ordered Cs$_{0.8}$K$_{0.2}$H (R$\bar{3}$m, No. 166) by PET-OMAD-S (machine-learned potential) → C44 9.19 GPa, Poisson's ratio (Voigt–Reuss–Hill average) 0.200, polycrystalline longitudinal sound velocity 2.399 km s⁻¹, transverse sound velocity v$_t$ of the polycrystalline aggregate 1.468 km s⁻¹, Θ$_D$ (elastic) 157.8 K
KCaCoH$_6$ (F$\bar{4}$3m, No. 216) by GGA-PBEsol → m$_e$* 0.77 mₑ
ordered Ga$_{0.5}$Al$_{0.5}$Sb (P3m1, No. 156), -1% uniaxial strain along [0001] by GGA-PBEsol → ΔE vs. the undeformed cell 1.089 meV/atom, uniaxial stress (tension positive) -1.041 GPa
BaIr$_2$Cu (R3m, No. 160), -2.4% biaxial strain in the (0001) plane by r²SCAN+SOC → density of states N(E) averaged over approximately E$_F$ ± 0.2 eV 0.948 states/eV per atom, mean magnitude of the group velocity on the Fermi surface 2.738 10⁵ m/s, ΔE vs. the undeformed cell 31.27 meV/atom, average in-plane normal stress (+ tensile, − compressive) -9.484 GPa
Cu$_2$ZnSnSeTe$_3$ (Cm, No. 8), +3% biaxial strain in the (001) plane, other dimensions held by GGA-PBEsol → density of states N(E) averaged over approximately E$_F$ ± 0.2 eV 0.117 states/eV per atom, ΔE vs. the undeformed cell 16.80 meV/atom, average in-plane normal stress (+ tensile, − compressive) 3.139 GPa
HfSnPtSe$_6$ (R3, No. 146), +1.2% biaxial strain in the (0001) plane by HSE06+D3(BJ) (remark: without LO-TO splitting) → highest phonon wavenumber at q = 0 (without LO–TO splitting) 237 1/cm
Na$_3$H$_2$F (I4/mmm, No. 139) by r²SCAN+D3(BJ)-ATM → average electronic part of the relative permittivity 2.456, static refractive index n(0) averaged over directions 1.567, optical birefringence (extraordinary minus ordinary) -0.026
ordered Ba$_{0.5}$Ca$_{0.5}$ (P4/mmm, No. 123) by BLYP → in-plane ρ$_0$ × λ (⊥ c) 20.81 10⁻¹⁶ Ω m², ρλ figure of merit for c-axis transport 20.25 10⁻¹⁶ Ω m²
NaBC (P6$_3$/mmc, No. 194), -3% biaxial strain in the (0001) plane by HSE → calculated band gap E$_g$ 1.5 eV
BaLuO$_6$Cl (P312, No. 149) by MACE-MPA-0 (machine-learned potential) (remark: without LO-TO splitting) → highest phonon wavenumber at q = 0 (without LO–TO splitting) 511 1/cm
CaAg2GeS4 (I222) by v2-sregTM → m$_e$* 0.27 mₑ
GaTe (gallium monotelluride) (R$\bar{3}$m, No. 166), +1.5% uniaxial strain along [11-20] by TPSS (remark: doubtful: the gap is so narrow that the bands may be crossed or inverted) → calculated lowest direct band-gap energy E$_{dir}$ 0.462 eV; vs experiment: GaTe (P63/mmc): smallest direct gap = 1.45 eV (film, optical transmission)